Computed values

| formula | space group | system | method | remark | result | measured |
|---|---|---|---|---|---|---|
| hexagonal Hf1 N2 Ti1 | P-6m2, hexagonal | - | GGA-PBEsol | - | frequency of the lowest Γ-point optical mode (negative values denote imaginary frequencies) 190.0 cm^-1; basal-plane ρ_e-ph at 300 K 26.83 μΩ cm; ρ_c (phonon-limited, 300 K) 10.89 μΩ cm; electron-phonon mass enhancement parameter λ 0.336; electronic mean free path ℓ at 300 K 9.215 nm | - |
| rhombohedral Al2 N4 Sc1 Y1 | R3m, rhombohedral | - | PET-MAD-S 1.6 (machine-learned potential) | - | VRH shear modulus G 138.8 GPa; polycrystalline Young's modulus (Hill) 338.6 GPa; stiffness matrix element C11 390.0 GPa; stiffness matrix element C12 133.5 GPa; stiffness matrix element C13 69.57 GPa; stiffness matrix element C33 487.3 GPa | - |
| zinc-blende SnGe | - | -3% biaxial strain in the (001) plane | GFN1-xTB (tight binding) | - | strain energy 11.35 meV atom⁻¹; mean in-plane stress (negative in compression) -2.205 GPa | - |
| ZrNiGe half-Heusler | - | - | GGA-PBE | - | atomic volume 17 Å3/atom | - |
| tetragonal Ga1 In1 N2 | P-4m2, tetragonal | +2.4% uniaxial strain along [001] | PW91 | - | atomic volume 14 Å3/atom | - |
| cubic Ag1 Mo3 | Pm-3m, cubic | - | GGA-PBEsol | - | near-Fermi-level density of states (DOS, window half-width ≈ 0.2 eV) 0.603 states/eV per atom; ⟨v_F⟩ 6.351 10⁵ m/s; VRH shear modulus G 97.29 GPa; polycrystalline Young's modulus (Hill) 257.6 GPa; stiffness matrix element C11 303.8 GPa; stiffness matrix element C12 214.4 GPa | - |
| trigonal C1 Hf1 Mo1 O1 | P3m1, trigonal | - | GGA-PBEsol | without LO-TO splitting | highest Γ-point phonon frequency 683 cm^-1 | - |
| half-Heusler TiIrSb | - | - | PET-OMAD-S (machine-learned potential) | - | B_0 178 GPa | - |
| MoWAl6 | P4/mmm | - | r²SCAN | - | near-Fermi-level density of states (DOS, window half-width ≈ 0.2 eV) 0.676 states/eV per atom | - |
| B11 TiAg | P4/nmm, tetragonal | -1.5% biaxial strain in the (001) plane | GGA-PBEsol | doubtful | ⟨v_F⟩ 2.406 10⁵ m/s; strain energy 4.055 meV atom⁻¹ | - |
| beta-SiC | - | +3% biaxial strain in the (110) plane | RPBE | - | atomic volume 11 Å3/atom | unstrained SiC (F-43m): volume 10.35 Å³/atom (diffraction) |
| rhombohedral Cd1 S2 Zn1 | R3m, rhombohedral | - | GGA-PBEsol | - | stiffness matrix element C33 123.5 GPa; stiffness matrix element C44 20.42 GPa; Poisson's ratio (Hill) 0.345; speed of sound (longitudinal, polycrystalline) 4.657 km s⁻¹; v_t (polycrystal) 2.264 km s⁻¹; Debye temperature (elastic) 270.8 K | - |
| NiAs-type PdSb | - | - | GGA-PBEsol | - | Debye temperature (elastic) 236.4 K | - |
| zinc-blende BeS | F-43m, cubic | +1.5% uniaxial strain along [111] | GGA-PBE | - | theoretical minimum direct energy gap 5.337 eV | - |
| LiF | Fm-3m | +0.5% biaxial strain in the (111) plane | GGA-PBEsol | - | atomic volume 8 Å3/atom | unstrained LiF (Fm-3m): volume 8.17 Å³/atom (diffraction) |
| Ga1 P1 | - | at 2 GPa | GGA-PBEsol | - | B_0 94 GPa | Ga1 P1 (F-43m) at ambient pressure: bulk modulus 88.2 GPa (300 K, from measured elastic constants) |
| antifluorite K2Se | - | at 3 GPa | mBJ | - | theoretical band-gap energy 4.8 eV | - |
| trigonal Mo1 Nb2 | P-3m1, trigonal | - | PET-MAD-S 1.6 (machine-learned potential) | - | VRH shear modulus G 38.37 GPa; polycrystalline Young's modulus (Hill) 105.2 GPa; stiffness matrix element C11 178.9 GPa; stiffness matrix element C12 109.2 GPa; stiffness matrix element C13 116.5 GPa; stiffness matrix element C33 181.6 GPa | - |
| MgZn3O4 | Pm-3m | - | GGA-PBEsol | - | VRH shear modulus G 82.46 GPa; polycrystalline Young's modulus (Hill) 214.7 GPa; Γ-point frequency of the computational cell's topmost phonon branch 474.6 cm^-1; ΔE_mix vs. Fm-3m MgO and Fm-3m ZnO -6.230 meV atom⁻¹; Poisson's ratio (Hill) 0.302; speed of sound (longitudinal, polycrystalline) 6.895 km s⁻¹ | - |
| Al1 N1 | - | +3% uniaxial strain along [1-100] | GGA-PBEsol | - | frequency of the lowest Γ-point optical mode (negative values denote imaginary frequencies) 235.1 cm^-1; mean κ_lat (T = 300 K) 271.8 W m⁻¹ K⁻¹; κ_L perpendicular to c at 300 K 280.9 W m⁻¹ K⁻¹; c-axis lattice thermal conductivity at 300 K 253.4 W m⁻¹ K⁻¹; average κ_L at 300 K (isotopically pure) 272.0 W m⁻¹ K⁻¹ | unstrained Al1 N1 (2H, P63mc): thermal conductivity 285 W/(m K); unstrained Al1 N1 (P63mc): thermal conductivity 285 W/(m K) (300 K), thermal conductivity 170 W/(m K) (packaging material) |
| cubic Ge1 O2 | Fm-3m, cubic | - | r²SCAN | doubtful | near-Fermi-level density of states (DOS, window half-width ≈ 0.2 eV) 0.013 states/eV per atom | - |
| ZnTe | F-43m | +2% uniaxial strain along [111] | PET-MAD-S 1.6 (machine-learned potential) | - | atomic volume 29 Å3/atom | unstrained ZnTe (F-43m): volume 28.22 Å³/atom (diffraction) |
| Ti2CO | R-3m | on the lattice of Ti2CN | r²SCAN | - | ab-plane ρ × λ 6.900 10⁻¹⁶ Ω m²; c-axis resistivity–mean free path product 20.77 10⁻¹⁶ Ω m² | - |
| Al | - | - | GGA-PBE | - | B_0 79 GPa | bulk modulus 77 GPa (approximate value) |